Simulation summary

| compound | symmetry | case | method | remark | result | experiment |
|---|---|---|---|---|---|---|
| hexagonal Mo3NaSe3 | No. 176 | - | HSEsol | - | computed lowest direct bandgap 0.56 eV; density 6.32 g/cm^3; energy above the convex hull of competing phases -40 meV atom⁻¹ | - |
| Dy3Ni7B2 | P63/mmc | - | DFT (r2SCAN) | - | B0 151 GPa | - |
| monoclinic MoZrSc2N4(1 2 1) surface | No. 13 | - | DFT (r2SCAN) | - | surface energy σ 1.38 J m-2 | - |
| La2W2O9 | Pbcn | - | DFT (r2SCAN) | - | B0 75 GPa | - |
| monoclinic V3CuO9 | No. 15 | - | DFT (r2SCAN) | - | density 3.17 g/cm^3; energy above the convex hull of competing phases 65 meV atom⁻¹; cohesive energy of the solid 5.42 eV per atom | - |
| tetragonal Ga2Zr6Sc3Ge6Te | No. 115 | - | r2SCAN+rVV10 | - | B0 98 GPa | - |
| orthorhombic copper(II) fluoride (CuF2) | No. 42 | - | HSE06+D3 | - | computed lowest direct bandgap 5.17 eV; density 4.63 g/cm^3 | CuF2 (P21/c): density = 4.85 g/cm³ |
| cubic silver orthophosphate (Ag3PO4) | No. 215 | - | DFT (r2SCAN) | - | net magnetic moment μ 0.00 μ_B/atom | - |
| rhombohedral ordered AlSe0.5S0.5 | No. 160 | - | hybrid DFT (HSE06) | - | formation energy from the elements -0.91 eV per atom | - |
| trigonal TiSi15C16(10-10) surface | No. 156 | - | DFT (r2SCAN) | on the TiSi3C4 side of (10−10), C next to Ti, H to C | CH4 dissociated-state energy with the fragments next to each other (r2SCAN meta-GGA) -1.23 eV | - |
| ZrTe3O8 | Ia-3 | - | DFT (r2SCAN) | - | density 5.41 g/cm^3; energy above the convex hull of competing phases -22 meV atom⁻¹; cohesive energy of the solid 4.69 eV per atom | - |
| Ba3IrO6 | P21/c | - | DFT (r2SCAN) | - | V/N 16.8 Å^3/atom | - |
| cubic Ti4LiS8 | No. 216 | - | DFT (r2SCAN) | - | density 3.02 g/cm^3; energy above the convex hull of competing phases 22 meV atom⁻¹; cohesive energy of the solid 4.92 eV per atom; DOS(EF) 0.43 per eV per atom | - |
| orthorhombic lithium metavanadate (LiVO3) | No. 60 | - | r2SCAN+U | - | computed lowest direct bandgap 3.53 eV | LiVO3 (C2/c): band gap = 3.1 eV (powder, 295 K, diffuse reflectance) |
| Cs2Ba3W3Re2O20 | I41/a | - | DFT (r2SCAN) | - | B0 40 GPa | - |
| X2-Lu2SiO5 | C2/c | - | hybrid DFT (HSE06) | - | computed electronic band gap 6.21 eV | optical gap = 6.6 eV (8 K) |
| triclinic Ta12Lu4O35S | No. 1 | - | r2SCANh | - | V/N 12.3 Å^3/atom | - |
| SrZr3C2N2 | R-3m | - | DFT (r2SCAN) | - | net magnetic moment μ 0.00 μ_B/atom | - |
| tetragonal HfGe2O6 | No. 136 | - | DFT (r2SCAN) | - | density 7.46 g/cm^3; energy above the convex hull of competing phases 104 meV atom⁻¹; cohesive energy of the solid 5.85 eV per atom | - |
| rhombohedral Ge5O25As6 | No. 148 | - | hybrid DFT (HSE06) | - | computed electronic band gap 4.87 eV | - |
| Y3Ge5Br | Pmmn | - | DFT (PBEsol) | - | V/N 21.3 Å^3/atom | - |
| monoclinic aluminum telluride (Al2Te3) | No. 9 | (1 0 0)-oriented surface | DFT (r2SCAN) | may be polar | surface energy σ 0.40 J m-2 | - |
| HgWS2 | P-6m2 | - | DFT (r2SCAN) | - | G 20 GPa; Young modulus 51 GPa | - |
| BaCN2 | I4/mcm | - | HSEsol | - | formation energy from the elements -0.86 eV per atom | BaCN2 (phase not stated): formation enthalpy = -63.6 kcal/mol (298 K) |